Simulation summary

formula, space group, system, method, remark, volume [Å³ per atom], experimental value
3R-AgAlO2, -, uniaxially strained by -0.75% along [1-100], r2SCAN, -, 10.9, unstrained AgAlO2 (P63/mmc): volume = 11.09 Å³/atom (diffraction)
Ca2PtO4, Cmmm, -, r2SCAN+D3(BJ)-ATM, -, 14.3, -
CaCl2-type GeO2, Pnnm, at 4.5 GPa, LDA, -, 8.9, GeO2 (P42/mnm) at ambient pressure: volume = 9.26 Å³/atom (diffraction)
MnFe3Co2Ni2, C222, -, r2SCAN, doubtful: it relaxed to a cell whose proportions differ from the given one's by over 8%, 11.6, -
ZrCuAg2, I4/mmm, -, SevenNet-l3i5 (machine-learned potential), -, 17.7, -
Si5C, P3m1, (0001) plane strained biaxially by -1.6%, LDA, -, 15.9, -
ZnAlBS4, I-4, -, PBEsol, -, 18.4, -
Sc3TiGa2Co6, Immm, -, PET-OMat-S (machine-learned potential), -, 13.6, -
GeSn9, R3m, (0001) plane strained biaxially by +3%, GFN1-xTB (tight binding), -, 34.2, -
MgZn3Si4O12, C2, -, PBEsol, -, 14.0, -
GaBiS, C2/m, -, BEEF-vdW, -, 30.4, -
MgPt2In, Fm-3m, -, PBEsol, -, 16.5, -
MgCdZn2S4, I-42m, uniaxially strained by -1.5% along [110], PBEsol, -, 21.2, -
CsNbBr6, R-3m, -, SCAN+rVV10, -, 36.6, -
Sr2Zn2In2Al3Ga, C2, -, HSE06, -, 22.8, -
zincblende InP, F-43m, (110) plane strained biaxially by -1%, r2SCAN, -, 25.4, unstrained InP (F-43m): volume = 25.27 Å³/atom (diffraction)